Computed values

## TlFeO2 in R32
HSE06 results
formation energy from the elements: -1.33 eV/atom

## Nd2O2Te in I4/mmm
HSE06 results
remark: 4f levels left out
theoretical band gap: 2.31 eV

## TlScTe2 in R-3m
HSE06 results
theoretical band gap: 0.64 eV

## Ca3LuGeSi5 in Amm2, No. 38
PBE results
total magnetic moment per atom: 0.00 μB per atom

## Cr2CF2 in R3m, No. 160
r²SCAN+rVV10 results
volume per atom: 10.6 Å³/atom

## FeF3 in Im-3, No. 204
r2SCAN results
volume per atom: 13.3 Å³/atom
observed: FeF3 (R-3c): volume 12.98 Å³/atom (diffraction)

## TlI in F-43m, no spin
r2SCAN results
volume per atom: 61.3 Å³/atom
observed: TlI (Pm-3m): volume 36.99 Å³/atom (diffraction)

## NaMgSb in F-43m, No. 216
r²SCAN+rVV10 results
total magnetic moment per atom: 0.00 μB per atom

## Ni4TeO8 in C2/m, No. 12
r²SCAN+U results
maximum local magnetic moment: 1.68 μ_B
net magnetization: 0.16 T
FM stabilisation energy against the most favourable competing order: -27 meV per magnetic atom

## LiMoF4 in Pbcn
r²SCAN+U results
ρ: 4.18 g/cm^3

## HfTa4C5 in R-3m, No. 166
r2SCAN results
volume per atom: 11.3 Å³/atom

## LiMnCuGe in F-43m
r2SCAN results
theoretical band gap: 0.17 eV

## Rb2BaOsO6 in Fm-3m, No. 225
r2SCAN results
volume per atom: 17.6 Å³/atom

## Al3BC3 in P63/mmc
PBE results
bulk modulus: 148 GPa
observed: Al3BC3 (phase not stated): bulk modulus 123 GPa (ceramic)

## PdHg2Pb2 in P4/mnc, No. 128
r2SCAN results
formation energy from the elements: -0.04 eV/atom

## Nb4B3C2 in Cmcm
r2SCAN results
volume per atom: 10.6 Å³/atom
observed: volume 10.55 Å³/atom (diffraction)

## KCu2Au3 in P6/mmm, No. 191
r2SCAN results
formation energy from the elements: -0.15 eV/atom

## CuAlPN3 in C2221
r²SCANh results
formation energy from the elements: -0.77 eV/atom

## LiSrAs in Pnma, No. 62
DD-r²SCANH with spin-orbit coupling results
theoretical band gap: 1.98 eV

## YMn2Si2 in I4/mmm, No. 139, double counting: fixed, kelvin: 600
PBEsol+DMFT at 600 K with a fixed double counting, paramagnetic results
DMFT-calculated electronic gap of the paramagnet: 0.0 eV
largest long-lived local moment along one axis in paramagnetic DMFT: 2.1 μ_B
largest DMFT instantaneous local moment m_inst along the spin quantisation axis: 2.72 μ_B

## Ca2CuO3 in Cmcm
r2SCAN results
total magnetic moment per atom: 0.00 μB per atom

## LiCu2As2 in C2/m, no spin
r²SCAN+rVV10 results
formation energy from the elements: -0.24 eV/atom

## Mg2FeH6 in Fm-3m, No. 225
PBE results
modulus of rigidity (G): 61 GPa
E: 145 GPa

## KTlF4 in P-6, No. 174
HSE06 results
theoretical Eg (direct): 3.93 eV